Simulation summary

With PET-OMAD-S+D3(BJ) (machine-learned potential), we obtain for Ag2GeSTe2 (Cmc21) (+0.8% uniaxial strain along [100]) an energy relative to the unstrained cell of 0.134 meV/atom and a uniaxial stress, positive in tension of 0.203 GPa.
With r²SCAN, we obtain for TaWMo2Co12 (P-6m2) (+2% biaxial strain in the (0001) plane, other dimensions held) a magnetic moment of 0.4 μB/atom.
With HSE06, we obtain for tetragonal As3Ir4MnY2 (P-4m2, no. 115) (remark: not the ground state) a calculated band gap of 0.0 eV.
With HSE06, we obtain for monoclinic Al2As6GaIn3 (Cm, no. 8) (+1.2% biaxial strain in the (001) plane) a lattice constant a of 13.96 Å, a lattice constant b of 4.206 Å, a lattice constant c of 11.68 Å, a density of 4.921 g/cm³, a mean distance to the nearest neighbour of 2.511 Å and a shortest distance from Ga to its first shell of neighbours of 2.465 Å.
Calculations on triclinic Cl12ReTe2 (P-1, no. 2) (-2.4% uniaxial strain along [001]) with LDA yield a largest spin moment on one atom of 1.930 μB.
Calculations on orthorhombic LaO8RuSr3Zn (Amm2, no. 38) (+0.8% biaxial strain in the (100) plane) with r²SCAN yield a largest spin moment on one atom of 2.013 μB, an energy relative to the unstrained cell of 1.048 meV/atom and a mean in-plane stress, positive in tension of 1.675 GPa.
Calculations on monoclinic CoIr7Ru4 (C2, no. 5) (-1.2% uniaxial strain along [010]) with r²SCAN yield a longest distance from Ru to its first shell of neighbours of 2.728 Å and a mean transverse strain of 0.265 %.
With r²SCAN, we obtain for monoclinic ordered Al0.25In0.75S (C2/m, no. 12) (Cm order with 50% unlike pairs) (remark: doubtful: it includes the strain energy of another functional's geometry) an energy relative to the Pm order of -18.14 meV/atom.
Calculations on cubic Laves phase Fe2La with r²SCAN yield a density of states within about 0.2 eV of the Fermi level of 0.984 states/eV per atom, a spin polarisation near the Fermi level of -56.90 %, a shear modulus (Hill average) of 24.26 GPa, a Young's modulus (Hill average) of 66.05 GPa, an elastic constant C11 of 96.21 GPa and an elastic constant C12 of 70.70 GPa.
Calculations on Ti2CuAl2 (R3m) (-2% uniaxial strain along [0001]) with BEEF-vdW yield a calculated band gap of 0.0 eV.
Calculations on monoclinic O7Sc2Sn2 (C2/m, no. 12) with LAK yield a volume of 15 Å³/atom.
With PBE, we obtain for Sc2CoSi2 (C2/m) a magnetic moment of 0.0 μB/atom.
Calculations on orthorhombic P3SSc4 (Cmmm, no. 65) (-0.8% biaxial strain in the (100) plane) with LDA yield a density of states within about 0.2 eV of the Fermi level of 0.208 states/eV per atom, an energy relative to the unstrained cell of 1.609 meV/atom and a mean in-plane stress, positive in tension of -1.919 GPa.
With rev-vdW-DF2, we obtain for orthorhombic H2OSe (Pca21, no. 29) (at 4.5 GPa) (remark: doubtful) a hole mass (harmonic mean over directions) of 1.337 m_e.
Calculations on rhombohedral ordered Ge1.5Sn0.5C3 (R3m, no. 160) with vdW-DF2 yield a density of states within about 0.2 eV of the Fermi level of 0.133 states/eV per atom.
When S (Fddd) is measured, the band gap is 2.6 eV (300 K). Calculations on tetragonal S (I4/mmm, no. 139) with rVV10 yield a calculated band gap of 0.0 eV.
Experiment gives unstrained MnPt (P4/mmm) a volume of 13.79 Å³/atom (diffraction). With HISS, we obtain for L10 MnPt (+1.5% uniaxial strain along [100]) a volume of 15 Å³/atom.
With PBEsol, we obtain for cubic HgS4Sn3 (P-43m, no. 215) a formation energy of -0.1 eV/atom.
Calculations on cubic CrFe3Te4 (P-43m, no. 215) (-2% biaxial strain in the (001) plane) with PBEsol yield a density of 6.894 g/cm³, a mean distance to the nearest neighbour of 2.483 Å, a shortest distance from Te to its first shell of neighbours of 2.467 Å, a longest distance from Te to its first shell of neighbours of 2.567 Å and a strain normal to the (001) plane of 1.539 %.
With vdW-DF-C09, we obtain for trigonal ClFeKO6 (P312, no. 149) (at 5 GPa) a magnetic moment of 0.2 μB/atom.
With MEAM (force field), we obtain for rhombohedral Fe3Mn2Ni3 (R-3m, no. 166) a lowest optical phonon at the zone centre (negative if imaginary) of 42.54 cm⁻¹.
Calculations on monoclinic GaMgPd (P21/c, no. 14) with HSE06 yield a formation energy of -0.6 eV/atom.
Measurements on unstrained AlO4W (C2/m) find a density of 7.69 g/cm³ (single crystal). With r²SCAN, we obtain for orthorhombic AlO4W (Cmmm, no. 65) (-0.75% uniaxial strain along [010]) a lattice constant a of 6.334 Å, a lattice constant b of 6.586 Å, a lattice constant c of 2.836 Å, a density of 7.715 g/cm³, a mean distance to the nearest neighbour of 1.889 Å and a shortest distance from Al to its first shell of neighbours of 1.878 Å.
With PBEsol, we obtain for orthorhombic CsH4RbZn (Cmcm, no. 63) a density of 4.083 g/cm³, a mean distance to the nearest neighbour of 2.132 Å, a lattice constant a of 5.777 Å, a lattice constant b of 14.05 Å, a lattice constant c of 5.769 Å and a mean distance from the Zn site to its 6 nearest neighbours of 1.938 Å.
Calculations on orthorhombic Cl4Os (Cmmm, no. 65) (+2% biaxial strain in the (001) plane) with PBE0 yield a calculated band gap of 2.8 eV.
Calculations on hexagonal GaGdPd (P-62m, no. 189) with MACE-MPA-0 (machine-learned potential) (remark: without LO-TO splitting) yield a highest zone-center phonon of 159 cm-1.
With HSE06, we obtain for Mg4Pd2GaAl (P-6m2) a calculated band gap of 0.0 eV.
With r²SCAN, we obtain for cubic B12Ti (Fm-3m, no. 225) (on the lattice of HfB12) a density of states within about 0.4 eV of the Fermi level of 0.141 states/eV per atom, a shear modulus (Hill average) of 188.4 GPa, a Young's modulus (Hill average) of 440.3 GPa, an elastic constant C11 of 382.6 GPa, an elastic constant C12 of 140.4 GPa and an elastic constant C44 of 253.5 GPa.
In experiments on unstrained Ta (Im-3m), the volume is 18.01 Å³/atom (diffraction). Calculations on cubic Ta (Im-3m, no. 229) (+0.5% biaxial strain in the (111) plane) with r²SCAN yield a volume of 18 Å³/atom.
Calculations on monoclinic PtSe4W (C2/m, no. 12) with rev-vdW-DF2 (remark: doubtful: it includes the strain energy of another functional's geometry) yield a formation energy of -0.2 eV/atom.
Calculations on cubic Ba2InO6W (Fm-3m, no. 225) (on the lattice of Ba2WAlO6) with r²SCAN yield a Poisson's ratio (Hill average) of 0.334, a longitudinal speed of sound in a polycrystal of 6.918 km/s, a transverse speed of sound in a polycrystal of 3.456 km/s and an elastic Debye temperature of 497.7 K.
Calculations on orthorhombic AlPd2Pt (Fmmm, no. 69) (+1% uniaxial strain along [100]) with MACE-MPA-0 (machine-learned potential) yield an energy relative to the unstrained cell of 0.336 meV/atom and a uniaxial stress, positive in tension of 0.701 GPa.